| compound | space group | case | theory | atomic volume [Å³/atom] | measured |
|---|---|---|---|---|---|
| K3NaAg2SbBi | Pm | Pm order with 48% unlike pairs | PET-OMat-S (machine-learned potential) | 34 | - |
| CO2 (carbon dioxide) | P4_2/mnm | under an applied pressure of 2 GPa | DFT-LDA | 11 | CO2 (Pa-3) at ambient pressure: volume 14.82 Å³/atom (150 K, diffraction) |
| Ni5Al4Ge | P4/mmm | - | r²SCAN | 12 | - |
| Bi6S2Te7 | C2/m | -3% equibiaxial strain in (100) | r2SCAN+D3(BJ) | 33 | - |
| sodium zinc tin selenide Na2ZnSnSe4 | I-42m | under an applied pressure of 4 GPa | MACE-MPA-0 (machine-learned potential) | 23 | - |
| C2Cl4N3P | Cmcm | at 8 GPa | r2SCAN+D3(BJ)-ATM | 15 | - |
| CBrN | Pmmn | -1.6% equibiaxial strain in (010) | PET-OMat-S+D3(BJ) (machine-learned potential) | 22 | - |
| tetragonal CrB | I41/amd | at 10 GPa | GGA-PBEsol | 8 | CrB (Cmcm) at ambient pressure: volume 8.50 Å³/atom (diffraction) |
| USiS | P4/nmm | +0.8% biaxial strain in the (001) plane | PET-OMat-S (machine-learned potential) | 19 | unstrained USiS (P4/nmm): volume 19.59 Å³/atom (diffraction) |
| YScTi2V2Ir4 | C222 | -3% equibiaxial strain in (001) | r²SCAN | 18 | - |
| intermetallic TiCu5 | F-43m | uniaxially strained by +0.5% along [110] | HISS | 13 | - |
| K2TeI2Br2 | Fmmm | - | GGA-PBEsol | 38 | - |
| ScSeCl | Pmmn | - | HSE06+D3 | 25 | - |
| Ba4PtP | P2/m | - | GGA-PBEsol | 46 | - |
| La4Bi3Te | P2/c | - | r²SCAN | 36 | - |
| intermetallic ZrRuMnAl | F-43m | - | GGA-PBEsol | 15 | - |